Formula  Space group  System  Method  Average volume per atom [Å³ per atom]  experiment
CsSrVO4  P21/m  -  DFT (PBE)  21.0  -
SrV2F6  P-31m  -  r²SCAN+U  14.8  -
CaFe2O4-type SrIn2O4  -  -  DFT (r2SCAN)  13.3  volume = 13.10 Å³/atom (diffraction)
ScHfRhPt  F-43m  -  DFT (PBE)  17.8  -
Sn2ClF7  P-4m2  -  r²SCAN+rVV10  16.7  -
(NS2Cl4)2(SO4)  P1  -  r²SCAN+D3  21.7  -
Sr2CaN6  C2/m  -  DFT (PBE)  14.6  -
CsCl-type FeAl  -  spin-restricted  DFT (r2SCAN)  11.5  FeAl (Pm-3m): volume = 12.32 Å³/atom (diffraction)
Cr2MnCoP2  Pmc21  -  DFT (r2SCAN)  11.6  -
W3MoB4  Pmm2  -  DFT (r2SCAN)  10.3  -
NbMnSb  F-43m  -  DFT (r2SCAN)  18.8  -
LiGdPd2S4  P42/mmc  -  DFT (r2SCAN)  19.0  -
Na4Pd7As6  Im-3m  -  DFT (r2SCAN)  17.3  -
KLaMnWO6  P21/m  -  r²SCAN+rVV10  12.8  -
PtVO4  I41md  -  r²SCAN+rVV10  10.3  -
Mg3Au  P63/mmc  -  DFT (PBE)  20.5  volume = 19.72 Å³/atom (diffraction)
YOs4B4  P42/nmc  -  DFT (PBE)  12.0  -
GaCrVO4  Imma  -  r²SCAN+U  10.4  -
TiNiH  P4/mmm  -  DFT (r2SCAN)  9.6  -
Cs2Fe5O8  P3m1  -  r²SCAN+rVV10  14.5  -
MgWO4  Cmcm  -  DFT (r2SCAN)  13.2  MgWO4 (P2/c): volume = 11.00 Å³/atom (diffraction)
CsRuAs  P4/nmm  -  r²SCAN+rVV10  34.7  -
BaIrSi  P4/nmm  -  r²SCAN+rVV10  28.0  -
Li2CuN  C2/m  -  hybrid DFT (HSE06)  10.6  -
KMnCl3  P63/mmc  -  r²SCAN+U+rVV10  25.3  -
Li2MnO2  Immm  -  DFT (r2SCAN)  9.8  Li2MnO2 (P-3m1): volume = 9.38 Å³/atom (diffraction)
KTaTe3  P63/mmc  -  DFT (r2SCAN)  34.7  KTaTe3 (P21/c): volume = 33.06 Å³/atom (293 K, diffraction)
BaV2Sb2  I4/mmm  -  r²SCAN+rVV10  27.5  -
AgTi2S4  Fd-3m  -  DFT (r2SCAN)  19.6  -
TiO2(B)  -  -  DFT (r2SCAN)  11.9  TiO2 (P42/mnm): volume = 10.38 Å³/atom (diffraction)
LiOCN  R3m  -  DFT (r2SCAN)  10.8  -
BaZn2BiAs  Pnma  -  DFT (r2SCAN)  26.4  -